Within r²SCAN, Co₃Sc₂Si in #194 is found to have a cell volume per atom of 13.8 Å³ per atom. In the lab, Co3Sc2Si (P63/mmc) shows a volume of 13.96 Å³/atom (diffraction).
Sc5Pd9ZnSn4 in I-4 was studied in r²SCAN, where its heat of formation equals -0.87 eV atom⁻¹.
Within r²SCAN, Al₁₄KTe₂Th₆Y₂ in #166 is found to have a calculated density of 5.90 g cm⁻³, a formation energy with respect to competing phases of 39 meV atom⁻¹, an atomization energy per atom of 4.64 eV atom⁻¹ and a D(EF) of 0.34 per eV per atom.
Cd₂Cu₄Ga₄NaZn in #127 was studied in r²SCAN, where its computed Eg equals 0.00 eV.
Within r²SCAN, O₅V₂ in #87 is found to have a cell volume per atom of 16.9 Å³ per atom. Measurements on O5V2 (Pmmn) find a volume of 12.80 Å³/atom (292 K, diffraction).
Within r2SCAN+rVV10, BaBi₄Li₂O₁₂ in #148 is found to have a calculated density of 7.00 g cm⁻³, a formation energy with respect to competing phases of 42 meV atom⁻¹ and an atomization energy per atom of 4.06 eV atom⁻¹.
Within r²SCAN, α-cristobalite O₂Si(1 1 2) (remark: may be polar) is found to have a specific surface energy of 3.12 J m-2. As measured, O2Si (phase not stated) has a mean surface energy of 0.287 J/m² (surface free energy in vacuo).
Within r²SCAN, BHf₃N in #62 is found to have a magnetic moment of 0.00 Bohr magnetons per atom.
Al₆FrLi₂Sb₃Te₆(0 0 1) in #115 was studied in band alignment in G0W0 (on r2SCAN's bands), where its quasiparticle ionisation energy (IE) from G_0W_0 equals 2.65 eV and its one-shot GW electron affinity at the most stable facet equals 0.33 eV.
Within HSEsol, Y4Al2O9 in P21/c is found to have a magnetic moment of 0.00 Bohr magnetons per atom.
Within r²SCAN, Cs2Zr7Ta2C6Bi4 in P-1 is found to have a compression modulus of 47 GPa.
Within r²SCAN, BiK₂NbO₆ in #146 is found to have a compression modulus of 70 GPa.